α-CsPbCl₃
functional: vdW-DF2
cell volume per atom: 39 A^3/atom
experiment: volume = 35.22 Å³/atom (diffraction)

beta-BeI₂
functional: OFR2
cell volume per atom: 33 A^3/atom
experiment: volume = 33.01 Å³/atom (diffraction)